Simulation summary

With PET-MAD-S 1.6 (machine-learned potential), we obtain for cubic tin telluride a volume of 32.6 Å³ per atom. Measurements on it find a volume of 31.45 Å³/atom (diffraction).

With r²SCAN, we obtain for Lu$_{2}$O$_{3}$ (lutetium oxide) (space group R3m) a lowest optical phonon at the zone centre (negative if imaginary) of 77.78 cm⁻¹.

Calculations on NaAgCl$_{2}$ (space group P4/mmm) with rev-vdW-DF2 yield a mean electron effective mass of 0.30 electron masses.

With WC, we obtain for ordered Sn$_{0.25}$Ge$_{0.75}$ (space group P6$_{3}$mc) a theoretical band gap of 0.00 eV.

Calculations on PbSnSe$_{2}$ (space group R3m) with rev-vdW-DF2 yield a volume of 33.7 Å³ per atom.

With r²SCAN, we obtain for Li$_{2}$PdO$_{2}$ (space group Immm) a density of 4.909 g/cm³, a mean distance to the nearest neighbour of 1.950 Å, a lattice constant a of 2.991 Å, a lattice constant b of 3.742 Å, a lattice constant c of 9.205 Å and a mean distance from the Pd site to its 4 nearest neighbours of 2.041 Å. In the lab, it shows a density of 4.85 g/cm³ (Li2CuO2 type, single crystal, X-ray density, single-crystal X-ray diffraction) and a = 2.975, b = 3.74, c = 9.354 Å (diffraction, on the paper's own axes).

Calculations on ordered Ga$_{1.5}$Al$_{0.5}$O$_{3}$ (space group Cm) ((100) biaxial strain, ε = -1.6%) with GGA-PBE yield a volume of 10.6 Å³ per atom.

With GGA-PBEsol, we obtain for B2 ScMg (space group Pm-3m) a volume of 22.6 Å³ per atom.